Computed values

W2NbIr (P42/mmc) by SevenNet-l3i5 (machine-learned potential) (remark: without LO-TO splitting) => top zone-centre optical mode 305 cm⁻¹
CoSi (cobalt monosilicide) (Pnma), +1% uniaxial strain along [010], other dimensions held by DFT-r2SCAN (remark: without LO-TO splitting) => top zone-centre optical mode 459 cm⁻¹; vs measured: unstrained CoSi (P213): highest zone-centre phonon = 420 cm⁻¹ (single crystal, infrared reflectivity)